compound, space group, case, method, remark, result, experiment
Ba2ZrSnO6, Fm-3m, at 6 GPa, rigid-ion Morse (force field), -, atomic volume 13.9 Å³/atom, -
CeS, Fm-3m, -, r2SCAN meta-GGA, -, bulk modulus 90 GPa, bulk modulus = 82 GPa
HfSn2GeO8, #8, -, HSE06@PBE, -, calculated electronic band gap 3.46 eV, -
PbZrO3, Pm-3m, on the lattice of PbTiO3, LDA+U, -, calculated electronic band gap 2.37 eV, -
indium gallium nitride InGa3N4, #156, -, GFN1-xTB (tight binding), without LO-TO splitting, highest Γ-point phonon frequency 510 cm^-1, -
lead mercury iodide PbHgI4, #156, -, PET-OMat-S+D3(BJ) (machine-learned potential), -, wavenumber of the lowest-lying optical phonon at the Brillouin zone centre (negative if imaginary) 14.28 cm^-1, -
magnesium zinc oxide MgZn4O5, #160, "-2.25% biaxial strain in (0001), no Poisson relaxation", DFT (PBE), -, average nearest-neighbor distance 1.966 Å; smallest first-neighbour distance of oxygen 1.950 Å; d_max from O to its first coordination shell 1.977 Å, -
gold manganese oxide Au4MnO4, #121, "ε_[001] = -1.5%, uniaxial", DFT (PBE), -, net spin moment 0.08 Bohr magnetons per atom, -
magnesium zinc oxide Mg3ZnO4, #123, -, optB88-vdW, -, bulk modulus 153 GPa, -
SnWS2Te2, #156, -, rev-vdW-DF2, -, atomic volume 23.6 Å³/atom, -
gold nickel oxide AuNiO2, #115, "ε_[110] = +1.2%, uniaxial", DFT (PBEsol), -, lattice parameter along the a axis 2.925 Å; lattice constant c 11.05 Å; volumetric mass density 10.10 g cm⁻³; average nearest-neighbor distance 1.982 Å; smallest first-neighbour distance of gold 2.144 Å; d_max from Au to its first coordination shell 2.151 Å, -
SbNbTe4, #187, "ε_[1-100] = +2.4%, uniaxial", vdW-DF2, -, D(E) averaged from about 0.2 eV below to about 0.2 eV above EF 0.891 states/eV per atom, -
γ-Si3N4, -, biaxially strained by +0.8% in the (110) plane, GFN1-xTB (tight binding), -, atomic volume 9.1 Å³/atom, "unstrained Si3N4 (P63/m): volume = 10.39 Å³/atom (200 K, diffraction)"
magnesium copper oxide Mg5CuO6, #65, -, MACE-MPA-0 (machine-learned potential), -, wavenumber of the lowest-lying optical phonon at the Brillouin zone centre (negative if imaginary) 168.4 cm^-1, -
tantalum tin carbide TaSnC2, #186, pressure: 5 GPa, optB88-vdW, -, D(E) averaged from about 0.2 eV below to about 0.2 eV above EF 0.300 states/eV per atom, -
hafnium zirconium titanium oxide HfZrTi2O8, #6, -, DFT (PBE), -, calculated electronic band gap 2.84 eV, -